First-principles data

Within DFT (r2SCAN), monoclinic F$_6$H$_3$K$_2$Na (No. 12) is found to have a calculated VBM–CBM gap of 7.49 eV. Y3ZnGa3Ge2 (P-62m) was studied in DFT-LDA, where its calculated VBM–CBM gap equals 0.00 eV. rhombohedral ordered AlP$_{0.6}$As$_{0.4}$ (No. 160) (-2.4% (0001) biaxial strain) was studied in DFT (r2SCAN), where its calculated VBM–CBM gap equals 1.43 eV. rhombohedral AlLuO$_6$Y$_2$ (No. 148) was studied in HSE12s, where its calculated VBM–CBM gap equals 6.15 eV. Within DFT (PBEsol), tetragonal ordered Ta$_{0.5}$Nb$_{0.5}$Ru$_3$ (No. 123) is found to have a calculated VBM–CBM gap of 0.00 eV. trigonal Cr$_2$MoN$_4$V (No. 156) (+1.6% (0001) biaxial strain) was studied in DFT (PBEsol), where its calculated VBM–CBM gap equals 0.00 eV. Within GW (G0W0@HSE06), orthorhombic Cu$_2$Se$_2$SiTe$_2$Zn (No. 42) is found to have a calculated VBM–CBM gap of 1.05 eV. Within DFT-LDA, Ta3Pd2 (I4/mmm) is found to have a calculated VBM–CBM gap of 0.00 eV. Within HSEsol, cubic AlLiPtTi (No. 216) is found to have a calculated VBM–CBM gap of 1.67 eV. Within B3PW91, LiInO2 (I41/amd) is found to have a calculated VBM–CBM gap of 3.65 eV. Experimentally, LiInO2 (I41/amd) has an optical gap of 4.0 eV (from a Tauc plot, at an unstated temperature, by diffuse reflectance, on a powder). Within sX-LDA, RbMgAsBr3Cl3 (P1, no. 1) is found to have a calculated VBM–CBM gap of 3.75 eV. monoclinic Ca$_4$S$_3$Se$_2$Sr$_2$Te (No. 5) was studied in DD-RSH-CAM+SOC, where its calculated VBM–CBM gap equals 3.40 eV. Within mBEEF, cubic AgPtTi$_6$ (No. 200) is found to have a calculated VBM–CBM gap of 0.00 eV. Within rVV10, monoclinic ordered Sc$_{0.5}$In$_{0.25}$Al$_{0.25}$N (No. 12) is found to have a calculated VBM–CBM gap of 1.59 eV. triclinic ordered AgTe$_{0.25}$S$_{1.75}$ (No. 1) ((001) in-plane biaxial strain of +3.6%, no out-of-plane cell relaxation) was studied in hybrid DFT (HSE06), where its calculated VBM–CBM gap equals 2.45 eV. defect chalcopyrite In$_2$Te$_4$Zn (lattice parameters set to CdIn$_2$Te$_4$ values) was studied in DD-r2SCANH, where its calculated VBM–CBM gap equals 1.87 eV. In experiments on unstrained In2Te4Zn (I-4), the band gap is 1.4 eV (roughly, a direct gap, at an unstated temperature, by optical absorption). Li2TlAsBr6 (No. 148) was studied in hybrid DFT (HSE06), where its calculated VBM–CBM gap equals 3.19 eV. Within DFT (r2SCAN), cubic InTe (No. 225) ([111] axis strained uniaxially by -2%) is found to have a calculated VBM–CBM gap of 0.00 eV. In the lab, unstrained InTe (I4/mcm) shows a band gap of 0.22 eV (polycrystal, optical absorption). Within hybrid DFT (HSE06), orthorhombic GeNiPtSi (No. 25) (under 7.5 GPa) is found to have a calculated VBM–CBM gap of 0.00 eV. Within HSE12, tetragonal Co$_2$PdSc$_3$ (No. 123) is found to have a calculated VBM–CBM gap of 0.00 eV. Within DFT (r2SCAN), B2 AlRu (No. 221) ((110) in-plane biaxial strain of +1%, no out-of-plane cell relaxation) is found to have a calculated VBM–CBM gap of 0.00 eV. In experiments on unstrained AlRu (Pm-3m), the band gap is 0 eV (metallic, no gap). Within hybrid DFT (HSE06), hexagonal AsPtSr (No. 187) is found to have a calculated VBM–CBM gap of 0.00 eV. In experiments on AsPtSr (P63/mmc), the band gap is 0 eV (a metal, no gap). Within hybrid DFT (HSE06), NbInPb (Cmcm) is found to have a calculated VBM–CBM gap of 0.00 eV. orthorhombic CuPd$_2$Pt (No. 65) was studied in hybrid DFT (HSE06), where its calculated VBM–CBM gap equals 0.00 eV.